DFT results

Crystal, Symmetry, Case, Method, Remark, Highest zone-center phonon frequency [cm-1], measured
monoclinic W2ZrS5Se, Cm, -, rVV10, without LO-TO splitting, 405, -
orthorhombic V2O5, Pmmn, -, optPBE-vdW, without LO-TO splitting, 1024, "highest zone-centre phonon = 996 cm⁻¹ (layered V2O5 (PDF 41-1426), powder, operando Raman spectroscopy)"
orthorhombic molybdenum indium oxide (MoInO4), Cmmm, -, PET-OMat-S (machine-learned potential), without LO-TO splitting, 736, -
PbSe2, I4/mcm, at 0.5 GPa, LDA, without LO-TO splitting, 261, -